[revTPSS] BVSi2 (R3m), at 8 GPa: theoretical electronic band gap = 0.00 eV
[PBEsol] LiPS3 (C2/m), uniaxial strain ε = +2% along [010]: theoretical electronic band gap = 1.72 eV
[r2SCAN] tin oxide (SnO2) (P3221): theoretical electronic band gap = 2.33 eV [experiment: SnO2 (P42/mnm): band gap 3.5 eV (approximate)]
[MS2] platinum sulfide (PtS) (P42/mmc), +3.6% shear deformation between [110] and [001]: theoretical electronic band gap = 0.65 eV [experiment: unstrained PtS (P42/mmc): optical gap 0.8 eV (298 K)]
[HSE06] Sn3SSe5 (P3m1), in the Pt3SSe5 lattice: theoretical electronic band gap = 0.00 eV [experiment: unstrained Sn3SSe5 (alloy, P-3m1): optical gap 1.41 eV (300 K, piezoreflectance)]
[HSE03] KBSi2O6 (P212121): theoretical electronic band gap = 7.08 eV
[PBEsol0] TiO2 (anatase): theoretical electronic band gap = 4.21 eV [experiment: band gap 3.2 eV (anatase, bulk)]
[r2SCAN] hafnium tantalum niobium carbide (HfTaNb2C4) (Cmmm): theoretical electronic band gap = 0.00 eV
[RPBE] GePbCSn (P3m1), -1.5% (0001) biaxial strain: theoretical electronic band gap = 0.00 eV
[PBE] Cu3Se2 (Cmm2), -2.4% biaxial strain in the (001) plane (remark: doubtful: it relaxed to a cell whose proportions differ from the given one's by over 8%): theoretical electronic band gap = 0.00 eV
[PBE] cesium palladium carbide (Cs2PdC2) (P-3m1): theoretical electronic band gap = 1.72 eV
[PBEsol] CuZn (R-3m), +0.75% biaxial strain in the (0001) plane: theoretical electronic band gap = 0.00 eV [experiment: unstrained CuZn (Pm-3m): band gap 0 eV (metallic, no gap)]
[PBEsol] platinum silicide (Pt6Si5) (P21/m): theoretical electronic band gap = 0.00 eV
[HSE06+D3(BJ)] ordered Cd0.5Zn0.5Se0.5Te0.5 (P3m1), uniaxial strain ε = -4.5% along [1-100]: theoretical electronic band gap = 1.39 eV
[r2SCAN+D3(BJ)-ATM] copper silver oxide (CuAg3O2) (R-3m): theoretical electronic band gap = 0.34 eV
[SCAN] Ti-Cd-Pb compound Ti2CdPb (I4/mmm): theoretical electronic band gap = 0.00 eV